crystal, symmetry, method, result, experiment
LiAgTe6, P1, r2SCAN+rVV10, modulus of elasticity in shear 15 GPa; Young's modulus 37 GPa, -
Ba₃Sr₂In₂Se₆, "R3̄m, #166", "the study of doping limits (r2SCAN, against HSE06's band edges)", p-type dopability limit above the valence band edge 0.08 eV; n-type doping limit below the conduction band minimum 0.45 eV, -
LTT La₂NiO₄, -, r2SCAN+U, maximum local moment m_max 1.61 μB; J_s 0.00 T; energy gain of the FM state over the most stable alternative spin configuration -118.9 meV per magnetic atom, "ordered moment = 1.7 μB (for Ni, roughly)"
Mg₂HfZr₃N₆(111) slab, "P1̄, #2", r2SCAN, surface energy σ 1.45 J/m², -
NpCoC₂, "P4/nmm, #129", r2SCAN, average volume per atom 11.4 A^3/atom, -
YTiRuO₆, "C2/m, #12", "HSE06, on the structure from r2SCAN", high-frequency dielectric constant ε_∞ 5.39, -
Lu₂O₃, "R3̄c, #167", r2SCAN, average volume per atom 13.7 A^3/atom, Lu2O3 (I213): volume = 14.02 Å³/atom (diffraction)
LaPtTaO6, P312, r2SCAN, E_form -2.50 eV/atom, -